Crystal; Space group; Case; Functional; Remark; Result; lab value
rhombohedral Ni4Pd; R-3m; FM spin arrangement; DFT-PBEsol; -; magnetic moment 0.58 μB/atom; -
PtSSe; -; sheet, +0.8% biaxial strain in its plane; GFN1-xTB (tight binding); -; "strain energy Es 1.097 meV atom⁻¹; mean in-plane 2D stress (positive = tensile) 0.564 N/m"; -
trigonal Zr2SSe3; P-3m1; -; PBE+D3(BJ); -; E_f -1.27 eV per atom; -
tetragonal Zn2MgTe3; P-4m2; +6.75% shear, axes [100] and [001]; DFT-PBE; -; electron effective mass m* 0.12 m0; -
YLuSi2O7; C2; +0.8% biaxial strain in the (001) plane; DFT-PBE; -; "d_max from O to its first coordination shell 1.651 angstrom; ε⊥ (normal to the (001) plane) -0.876 %"; -
GaCuS2; P3m1; -; PET-OMAD-S (machine-learned potential); without LO-TO splitting; maximum zone-center phonon frequency (no LO-TO splitting) 378 1/cm; GaCuS2 (chalcopyrite, I-42d): highest zone-centre phonon = 372 cm⁻¹ (Raman spectroscopy)
tetragonal SnRu2PbO6; P4/mmm; -; SCAN; -; density of states within about 0.2 eV of the Fermi energy 0.939 states/eV per atom; -
tetragonal NbAlO4; P-4m2; -; revTPSS; -; theoretical lowest direct bandgap 2.296 eV; -